First-principles data

r2SCAN gives Sr$_{4}$K (R$\bar{3}$m) a D$_{calc}$ of 2.192 g cm⁻³, a mean nearest-neighbor separation of 4.169 Å, an a of 6.941 Å, a unit-cell parameter c of 21.22 Å and a mean bond length between the K site and its 8 nearest neighbours of 4.224 Å. PBEsol predicts that CaPd5 (P6/mmm) has a D$_{calc}$ of 9.065 g cm⁻³, a mean nearest-neighbor separation of 2.708 Å, an a of 5.256 Å, a unit-cell parameter c of 4.382 Å and a mean bond length between the Ca site and its 18 nearest neighbours of 3.292 Å. In the lab, it shows a = 5.147, c = 4.224 Å (diffraction). r2SCAN predicts that In$_{4}$GaP$_{2}$As$_{3}$ (I$\bar{4}$m2) has a D$_{calc}$ of 5.179 g cm⁻³, a mean nearest-neighbor separation of 2.555 Å, an a of 4.189 Å, a unit-cell parameter c of 29.82 Å and a mean bond length between the In site and its 4 nearest neighbours of 2.606 Å. PBEsol predicts that PtYGe (P6$_{3}$mc) has a D$_{calc}$ of 10.25 g cm⁻³, a mean nearest-neighbor separation of 2.683 Å, an a of 4.355 Å, a unit-cell parameter c of 7.036 Å and a mean bond length between the Pt site and its 3 nearest neighbours of 2.523 Å.